Simulation summary

(0 1 0) orthorhombic In5Hf6Sb surface (space group Cmmm, No. 65), 6.6 Å thick film by AM05 => work function φ 3.7 eV
Sn2TiO4 (space group P42/mbc), Mn substituting for Sn, 1 in 8 by HSE06 => theoretical max. energy gap near EF 2.055 eV, theoretical HOMO-LUMO gap 2.055 eV, net spin magnetic moment per cell 5 Bohr magnetons, highest spin magnetic moment among all atomic sites 4.175 Bohr magnetons; vs measured: Sn2TiO4 (P42/mbc): optical gap 1.5 eV (roughly, the onset of the photovoltage, at an unstated temperature, by surface photovoltage spectroscopy, on a powder)
Ga3Pd2Mg2, (001) thin film, ≈12-Å-thick layer with the outermost Ga substituted by In, indices in the ordered crystal's lattice basis by HSE06 => theoretical band-gap energy 0.0 eV
FrCuAs (space group C2/m), (010) surface, 4.1 Å film by PBEsol => work function φ 3.0 eV
rhombohedral W6Ta (space group R-3, No. 148) by PET-OMat-S (machine-learned potential) => GH 121.1 GPa, Hill Young's modulus EH 317.4 GPa, c11 437.8 GPa, c12 196.3 GPa, c13 205.3 GPa, c33 422.5 GPa
hexagonal Al3CuMg3Ge2 (space group P-62m, No. 189) by AM05 (remark: doubtful: it includes the strain energy of another functional's geometry) => formation energy per atom -0.2 eV per atom
tetragonal AlWTa2 (space group P4/mmm, No. 123), neutral aluminum vacancy (V_{Al}), 32-atom simulation cell, with respect to the elemental phases by HSE06 (remark: doubtful: it includes the strain energy of another functional's geometry) => defect formation energy 3.0 eV
rhombohedral Sc8C3N (space group R-3m, No. 166), neutral scandium vacancy (V_{Sc}) (next to 3 C), periodic cell with 24 atoms by r2SCAN => DOS within ~0.4 eV of EF 0.636 states/eV per atom
tetragonal MnLaSiN (space group P4/nmm, No. 129) by WC => DOS within ~0.4 eV of EF 0.518 states/eV per atom, spin polarization near EF 8.71 %, highest spin magnetic moment among all atomic sites 1.691 Bohr magnetons
tetragonal Al6Ni2CoRu3 (space group I4/mmm, No. 139), neutral nickel vacancy (V_{Ni}), periodic cell with 24 atoms by r2SCAN => average outward relaxation of the first-neighbor shell around the defect -0.029 Å, maximum host-atom displacement 0.035 Å
HfZr2W3N6 (space group P3) by LDA (remark: doubtful: it includes the strain energy of another functional's geometry) => ΔH_mix relative to HfWN2 (P-6) and ZrWN2 (P-6) -0.133 meV/atom
trigonal SnVS3Te (space group P3m1, No. 156), neutral vanadium vacancy (Vac_{V}), 24-atom simulation cell, with respect to the elemental phases by PET-OMat-S (machine-learned potential) (remark: doubtful: it includes the strain energy of another functional's geometry) => defect formation energy 2.3 eV